Computed values

PET-OMAD-S (machine-learned potential) run on PdPt3 (space group Pm-3m) finished: atomic volume = 14.8 Å3/atom
SCAN run on CaSi2 (space group I4/mmm) finished: atomic volume = 23.8 Å3/atom [experimental value: CaSi2 (P-3m1): volume 22.25 Å³/atom (diffraction)]
LDA run on InGaN2 (space group P3m1) finished: calculated E_gap = 0.50 eV [experimental value: In0.5Ga0.5N (alloy, wurtzite, P63mc): band gap 1.75 eV (film, 295 K, optical absorption)]
rigid-ion Morse (force field) run on Sn3GeO8 (space group Immm) finished: atomic volume = 11.3 Å3/atom
PBE run on AlB2N2P (space group P3m1), biaxial ε∥ = -0.75%, (0001) plane finished: strain energy Es = 1.376 meV/atom, mean biaxial stress (tension positive) = -3.166 GPa
PBE run on w-BAs finished: aggregate shear-wave velocity VS = 4.981 km s⁻¹, Debye temperature from elastic wave velocities = 675.8 K [experimental value: BAs (zincblende, F-43m): Debye temperature 800 K]
PBEsol on HSE06 bands + spin-orbit coupling run on ScAl2N3 (space group P3m1), +2% strain applied along the [0001] axis finished: electron mobility averaged over all directions at 300 K = 43.84 cm²/Vs, electron mobility parallel to the applied stress at 300 K = 65.17 cm²/Vs, average electron mobility perpendicular to the stress at 300 K = 33.17 cm²/Vs, one-third of the trace of the hole mobility tensor at 300 K = 13.29 cm²/Vs, hole mobility along the stress direction at 300 K = 4.067 cm²/Vs, mean hole mobility transverse to the applied stress at 300 K = 17.90 cm²/Vs
r2SCAN run on HfWN (space group P3m1) finished: C13 = 189.6 GPa, C33 = 469.4 GPa, C44 = 127.0 GPa, Drude ħω_p (rms average over x, y and z) = 5.141 eV, basal-plane Drude plasma energy ħω_p = 4.930 eV, bare c-axis plasma frequency ωp,c = 5.538 eV